Computed values

formula, symmetry, system, functional, remark, result, experiment
collapsed tetragonal CaFe2As2, I4/mmm, -, PBEsol, -, theoretical density 6.340 g/cc; nearest-neighbor distance averaged over all atoms 2.448 Å; length of lattice vector a 3.936 Å; c lattice constant 10.20 Å; ⟨d⟩ from the Fe site to its 4 NNs 2.282 Å, "a = 3.894, c = 11.746 Å (powder X-ray diffraction)"
orthorhombic Cd2Ge2SeTe3, #47, -, r2SCAN, -, theoretical density 6.568 g/cc; nearest-neighbor distance averaged over all atoms 2.931 Å; length of lattice vector a 4.193 Å; b-axis lattice constant 5.973 Å; c lattice constant 8.397 Å; ⟨d⟩ from the Ge site to its 6 NNs 2.975 Å, -
cubic GaNW3, #221, -3.6% uniaxial strain along [001], PBEsol, -, theoretical density 15.82 g/cc; nearest-neighbor distance averaged over all atoms 2.180 Å; shortest N–neighbor distance in the first coordination shell 1.968 Å; d_max from N to its first coordination shell 2.058 Å; avg. transverse strain ε_T 0.788 %, -
SnWMoSe6, P3m1, -, rev-vdW-DF2, -, theoretical density 7.236 g/cc; nearest-neighbor distance averaged over all atoms 2.612 Å; length of lattice vector a 3.542 Å; c lattice constant 18.42 Å; ⟨d⟩ from the W site to its 6 NNs 2.586 Å, -
Nd2CuS4, I4/mmm, -, PBEsol, -, theoretical density 5.663 g/cc; nearest-neighbor distance averaged over all atoms 2.480 Å; length of lattice vector a 4.356 Å; c lattice constant 14.84 Å; ⟨d⟩ from the Nd site to its 9 NNs 3.022 Å, -
willemite-II N4Si3, -, -, PBEsol, -, theoretical density 3.465 g/cc; nearest-neighbor distance averaged over all atoms 1.747 Å; length of lattice vector a 6.455 Å; minimum distance from Si to any other atom 1.747 Å, N4Si3 (phase not stated): density = 3.2 g/cm³ (fiber)
trigonal LaO3Y, #156, -, PBEsol, -, theoretical density 6.262 g/cc; nearest-neighbor distance averaged over all atoms 2.308 Å; length of lattice vector a 3.779 Å; c lattice constant 5.913 Å; ⟨d⟩ from the Y site to its 4 NNs 2.221 Å, -
monoclinic Cl2P2ScTa, #10, -, PBE+D3(BJ), -, "theoretical density 4.907 g/cc; nearest-neighbor distance averaged over all atoms 2.482 Å; length of lattice vector a 5.989 Å; b-axis lattice constant 3.251 Å; c lattice constant 6.266 Å; ∠(a, c) of the conventional cell 95.71 °", -
monoclinic CCu4S6Si, #5, -, PBEsol, -, "theoretical density 3.873 g/cc; nearest-neighbor distance averaged over all atoms 2.007 Å; length of lattice vector a 10.64 Å; b-axis lattice constant 6.110 Å; c lattice constant 7.341 Å; ∠(a, c) of the conventional cell 119.0 °", -
CuAu-ordered In0.5Ga0.5Sb, -, -, PBEsol, -, theoretical density 5.631 g/cc; nearest-neighbor distance averaged over all atoms 2.707 Å; length of lattice vector a 4.464 Å; c lattice constant 6.335 Å; ⟨d⟩ from the Sb site to its 4 NNs 2.738 Å, -
monoclinic SbSe5Ta, #6, -, PBE, -, "theoretical density 4.150 g/cc; nearest-neighbor distance averaged over all atoms 2.512 Å; length of lattice vector a 7.060 Å; b-axis lattice constant 3.923 Å; c lattice constant 10.08 Å; ∠(a, c) of the conventional cell 90.53 °", -
trigonal S3Se3Sn2Zr, #156, -, PBE+D3(BJ), -, theoretical density 5.143 g/cc; nearest-neighbor distance averaged over all atoms 2.626 Å; length of lattice vector a 3.731 Å; c lattice constant 17.73 Å; ⟨d⟩ from the Zr site to its 6 NNs 2.631 Å, -
orthorhombic Co2Ni5Pt, #65, -, PBEsol, -, theoretical density 11.38 g/cc; nearest-neighbor distance averaged over all atoms 2.455 Å; length of lattice vector a 7.073 Å; b-axis lattice constant 7.101 Å; c lattice constant 3.523 Å; ⟨d⟩ from the Co site to its 12 NNs 2.501 Å, -
monoclinic O5V2, #12, -, PBE+D3(BJ), -, "theoretical density 3.642 g/cc; nearest-neighbor distance averaged over all atoms 1.804 Å; length of lattice vector a 11.09 Å; b-axis lattice constant 2.879 Å; c lattice constant 5.211 Å; ∠(a, c) of the conventional cell 94.74 °", O5V2 (Pmmn): density = 3.35 g/cm³ (298 K)
tetragonal BiGa3N2, #119, -, PBE, -, theoretical density 7.018 g/cc; nearest-neighbor distance averaged over all atoms 2.183 Å; length of lattice vector a 3.232 Å; c lattice constant 20.22 Å; ⟨d⟩ from the N site to its 4 NNs 1.986 Å, -
orthorhombic AuGe8Hg, #21, -, PBE, -, theoretical density 7.935 g/cc; nearest-neighbor distance averaged over all atoms 2.657 Å; length of lattice vector a 6.094 Å; b-axis lattice constant 11.14 Å; c lattice constant 6.033 Å; ⟨d⟩ from the Ge site to its 4 NNs 2.727 Å, -
orthorhombic O6Pb2ScV, #38, -, PBEsol, -, theoretical density 7.500 g/cc; nearest-neighbor distance averaged over all atoms 1.949 Å; length of lattice vector a 7.556 Å; b-axis lattice constant 5.849 Å; c lattice constant 6.075 Å; ⟨d⟩ from the V site to its 4 NNs 1.741 Å, -
rhombohedral GaGeScTe4, #160, -, rev-vdW-DF2, -, theoretical density 5.867 g/cc; nearest-neighbor distance averaged over all atoms 2.825 Å; length of lattice vector a 4.075 Å; c lattice constant 41.19 Å; ⟨d⟩ from the Ga site to its 6 NNs 2.963 Å, -
calcite-type BFeO3, -, -, PBE, not the ground state, theoretical density 4.075 g/cc; nearest-neighbor distance averaged over all atoms 1.521 Å; length of lattice vector a 4.690 Å; c lattice constant 14.71 Å; ⟨d⟩ from the Fe site to its 6 NNs 2.063 Å, "density = 4.28 g/cm³ (trigonal, 298 K, X-ray density), a = 4.626, c = 14.493 Å (rhombohedral calcite structure, single crystal)"
PtSiCSn, P3m1, -, rev-vdW-DF2, -, theoretical density 8.942 g/cc; nearest-neighbor distance averaged over all atoms 2.148 Å; length of lattice vector a 3.292 Å; c lattice constant 14.01 Å; average first-shell bond length around the Pt site 2.896 Å, -
Li2ZnSnS4, I-4, -, r2SCAN, -, theoretical density 3.183 g/cc; nearest-neighbor distance averaged over all atoms 2.370 Å; length of lattice vector a 5.628 Å; c lattice constant 10.74 Å; ⟨d⟩ from the Li site to its 4 NNs 2.430 Å, Li2ZnSnS4 (phase not stated): density = 3.173 g/cm³ (calculated from X-ray cell)
InBSb2, R3, -, PBE+D3(BJ), -, theoretical density 6.310 g/cc; nearest-neighbor distance averaged over all atoms 2.269 Å; length of lattice vector a 6.945 Å; c lattice constant 20.93 Å; average first-shell bond length around the Sb site 2.275 Å, -
cubic Co4N, #215, -, PBE, -, theoretical density 7.914 g/cc; nearest-neighbor distance averaged over all atoms 1.765 Å; length of lattice vector a 3.742 Å; average first-shell bond length around the Co site 1.765 Å, -
C15 Co2Ti, #227, -, PBEsol, -, theoretical density 7.849 g/cc; nearest-neighbor distance averaged over all atoms 2.448 Å; length of lattice vector a 6.546 Å; ⟨d⟩ from the Ti site to its 16 NNs 2.744 Å, a = 6.704 Å (cubic)